Formula; Space group; Functional; Incompressibility [GPa]; lab value
indium monoxide; I4/mmm, #139; DFT-r2SCAN; 96; -
AlAuZn; F-43m, #216; DFT-r2SCAN; 106; -
PtTl2; I4/mcm, #140; DFT-r2SCAN; 75; -
GdOSbZn; P4/nmm, #129; DFT-r2SCAN; 72; -
Ni9Si2Sn; P4/mmm, #123; DFT-r2SCAN; 218; -
IrPd2; Cmcm, #63; DFT-r2SCAN; 240; -
N4YZr4; I4/m, #87; DFT-r2SCAN; 199; -
Pm2Si2Y; P4/mbm, #127; DFT-r2SCAN; 75; -
HfN4Y3; Cmmm, #65; DFT-r2SCAN; 196; -
AlCoTc; I4mm, #107; DFT-r2SCAN; 216; -
GaZr; I4_1/amd, #141; DFT-r2SCAN; 123; -
Ba3Zr2O7; I4/mmm; DFT-r2SCAN; 130; -
monoclinic zirconia; P2_1/c, #14; DFT-r2SCAN; 189; bulk modulus 210 GPa (ZrO2 type, 7-coordinated)
ordered Sr0.5Ca0.5Al2; Imm2, #44; DFT-PBEsol; 51; -
Al2P4Sr3; C2/c, #15; r2SCAN+rVV10; 57; -
MoPdZr2; Fm-3m, #225; DFT-r2SCAN; 159; -
HfO4Sn; P2/c, #13; DFT-r2SCAN; 198; -
Mg3MoO6; R3, #146; DFT-r2SCAN; 150; -
alpha-bismuth tantalate; -; DFT-r2SCAN; 105; -
L10 GaTi; P4/mmm, #123; DFT-r2SCAN; 128; -
Sc4Tl2O; I4/mmm; DFT-r2SCAN; 88; -
SnZn2Zr; P4/mmm, #123; DFT-r2SCAN; 103; -
CsSO3F; P21/c; r2SCAN+rVV10; 21; -
aluminum oxyfluoride; Pnma, #62; DFT-r2SCAN; 143; -
Pd2TiIn; Fm-3m; DFT-r2SCAN; 158; -
B2 RhY; Pm-3m, #221; DFT-r2SCAN; 117; -
Ti2AlN; P63/mmc; DFT-r2SCAN; 168; bulk modulus 176.3 GPa (ultrasonic pulse echo)
N5TaY4; I4, #79; DFT-r2SCAN; 168; -
BeNi9Ta2; P4/mmm, #123; DFT-r2SCAN; 230; -
NbNi6W; Pmm2, #25; DFT-r2SCAN; 251; -
In2AlP3; Imm2; r2SCAN+rVV10; 77; -
lanthanum aluminum germanide; I4_1md, #109; DFT-r2SCAN; 76; -